DFT results

We ran vdW-DF-cx on rhombohedral potassium calcium bismuth iodide (KCaBiI$_{6}$) (R3, rhombohedral) and found that its formation energy is -1.05 eV/atom. When orthorhombic ordered Mg$_{0.5}$Cd$_{0.5}$S (Pmc2$_{1}$, orthorhombic) is calculated with r2SCAN+rVV10, the density is 3.51 g/cc, the decomposition energy (negative if stable) is 26 meV atom⁻¹ and the cohesion energy is 3.54 eV/atom. When tetragonal chromium molybdenum oxide (CrMoO$_{4}$) (P$\bar{4}$2$_{1}$m, tetragonal) is calculated with r²SCAN, the density is 5.56 g/cc and the cohesion energy is 5.64 eV/atom. We ran PBEsol, at 300 K with vibrations on tetragonal yttrium boride (YB$_{4}$) (P4/mbm, tetragonal) and found that its mean atomic volume at room temperature from the PBEsol functional with lattice vibrations is 10.08 Å³ per atom. Experimentally, it has a volume of 10.16 Å³/atom (diffraction). When tetragonal gadolinium rhodium silicide (GdRh$_{2}$Si$_{2}$) (I4/mmm, tetragonal) is calculated with r²SCAN, the magnetic moment is 0.00 μB per atom. When cubic intermetallic Fe$_{2}$Zn (Fd$\bar{3}$m, cubic) is calculated with r²SCAN, the largest atomic magnetic moment is 2.69 μ_B, the magnetisation μ$_{0M}$ is 1.51 T, the absolute DOS spin polarization at E$_{F}$ is 49 % and the energy gain of the FM state over the most stable alternative spin configuration is 46 meV per magnetic atom. When rhombohedral barium nickel tantalum oxide (Ba$_{2}$NiTaO$_{6}$) (R$\bar{3}$m, rhombohedral) is calculated with r2SCAN+U (remark: the magnetic order is undecided), the magnetic moment is 0.10 μB per atom. We ran HSEsol on KYS2 (R-3m) and found that its computed electronic band gap is 3.18 eV. Experiment gives KYS2 (R-3m) an optical gap of 4.01 eV (at room temperature, from photoluminescence excitation spectra, on an Eu-doped single crystal).